With PBE, we obtain for NiCoSi2 (space group P4/mmm, tetragonal) (constrained to the IrCoSi2 lattice) an electronic DOS in a window of about ±0.2 eV centered on the Fermi energy of 0.665 states/eV per atom and an average band velocity magnitude at EF of 3.602 10⁵ m/s.
Calculations on Ga4TeSeS2 (space group P3m1, trigonal) with PBE+D3(BJ) yield an a of 3.777 Å, a cell length c of 31.48 Å, a ρ of 4.693 g/cm3, a ⟨dNN⟩ of 2.449 Å, a shortest S–neighbor distance in the first coordination shell of 2.404 Å and a maximum first-shell S–neighbour separation r_max of 2.404 Å.
With revPBE, we obtain for NiAg (space group R-3m, rhombohedral) (remark: doubtful) an electronic DOS in a window of about ±0.2 eV centered on the Fermi energy of 1.009 states/eV per atom.
With PBE, we obtain for HoReFe11 (space group Imm2, orthorhombic) an a of 4.673 Å, a cell parameter along the b axis of 8.396 Å and a cell length c of 8.502 Å.
With PBE, we obtain for chalcopyrite CuInSe2 (space group I-42d) (-2% uniaxial strain along [001]) a volume of 25 Å3/atom. When unstrained CuInSe2 (I-42d) is measured, the volume is 24.24 Å³/atom (diffraction).
Calculations on Sn3SiO8 (space group P2) (+3% uniaxial strain along [100], other dimensions held) with PBE (remark: doubtful) yield a directionally averaged hole effective mass (harmonic mean) of 2.226 m_e.
With PBEsol, we obtain for anatase-type tin dioxide a lowest zone-centre optic mode frequency (negative when imaginary) of 145.9 cm^-1, a direction-averaged optical dielectric constant of 4.188 and a direction-averaged n(0) of 2.047. As measured, SnO2 (P42/mnm) has an electronic permittivity of 4.1 (approximate value) and a refractive index of 1.997 (at 589 nm).
Calculations on MnO2 (manganese dioxide) (space group Fm-3m, cubic) with r2SCAN yield an electronic DOS in a window of about ±0.2 eV centered on the Fermi energy of 0.299 states/eV per atom, an average band velocity magnitude at EF of 3.458 10⁵ m/s, a spin polarization P close to the Fermi level of 100 % and a largest on-site spin moment of 3.425 Bohr magnetons. In the lab, MnO2 (rutile, P42/mnm) shows an ordered moment of 2.34 μB (for Mn, neutron scattering).
With PBE, we obtain for LiCu3In2 (space group P-6m2, hexagonal) a volume of 19 Å3/atom.
With r2SCAN, we obtain for orthorhombic platinum silicide a volume of 15 Å3/atom. In experiments on it, the volume is 14.95 Å³/atom (diffraction).
Calculations on CdSn3O4 (space group P4mm) with PBE+D3(BJ) yield an electronic DOS in a window of about ±0.2 eV centered on the Fermi energy of 0.073 states/eV per atom.
With r2SCAN+rVV10, we obtain for Pb2ScTaO6 (lead scandium tantalate) (space group Pmm2, orthorhombic) (remark: doubtful) a directionally averaged hole effective mass (harmonic mean) of 0.617 m_e.